MS-PBEl gives RuW in Pmma, No. 51 a calculated energy band gap of 0.00 eV. When RuW (phase not stated) is measured, the band gap is 0 eV (a metal, no gap).

PBEsol gives TaGeAs in I4mm (remark: without LO-TO splitting) a highest-frequency Γ mode without LO–TO splitting of 241 1/cm.

r²SCAN+D3(BJ) predicts that Si7C in P-4m2, No. 115 (under 5 GPa) has a DOS within ~0.2 eV of EF of 0.031 states/eV per atom.

HSE06 predicts that AlIn3P3N in Pmm2, No. 25 (remark: without LO-TO splitting) has a highest-frequency Γ mode without LO–TO splitting of 500 1/cm.

Stillinger-Weber (force field) gives Cd4SSeTe2 in Cm a Voigt–Reuss–Hill shear modulus of 25.25 GPa, a modulus of elasticity (Hill average) of 64.48 GPa, a Poisson's ratio (Hill) of 0.277, a vL (polycrystal) of 3.803 km/s, a transverse elastic wave velocity in the polycrystal of 2.112 km/s and an elastic-constant Debye temperature TD of 225.6 K.

HISS+SOC predicts that Cd2ZnTe3 in P3m1 has a calculated direct gap Eg,dir of 1.578 eV.

HSE06 predicts that NiRuHfSi2 in I-4m2, No. 119 has a volume of 14.2 Å^3/atom.

r2SCAN predicts that AlGaLu3N5 in I4mm, No. 107 has a volume of 11.9 Å^3/atom.

PET-MAD-S 1.6 (machine-learned potential) gives HfCu3Se3S in R3m a volume of 22.5 Å^3/atom.

PET-OMAD-S (machine-learned potential) predicts that SnLi2GeSe2S2 in Fmm2, No. 42 has a volume of 21.1 Å^3/atom.

rVV10 predicts that PtZrS3Te in P3m1, No. 156 ((0001) plane strained biaxially by +1%, remaining dimensions unchanged) (remark: without LO-TO splitting) has a highest-frequency Γ mode without LO–TO splitting of 295 1/cm.

PBEsol gives IrRu3Sc2 in R-3m, No. 166 (constrained to the Sc2Fe3Ir lattice) a mean nearest-neighbor separation of 2.580 angstrom and an avg. NN distance at the Ru site (6 neighbors) of 2.454 angstrom.

HSE06 predicts that Mg2Cd3S4Se in R3m, No. 160 has a calculated direct gap Eg,dir of 2.082 eV.

optB88-vdW gives SnTe in R-3m (+1.5% biaxial strain in the (0001) plane) a volume of 36.6 Å^3/atom. Experimentally, unstrained SnTe (Fm-3m) has a volume of 31.11 Å³/atom (diffraction).

HSE06 predicts that AgGeP in R3m has a calculated direct gap Eg,dir of 1.912 eV.

PET-OMAD-S (machine-learned potential) gives HgCd2SeTe2 in P3m1, No. 156 (remark: without LO-TO splitting) a highest-frequency Γ mode without LO–TO splitting of 165 1/cm.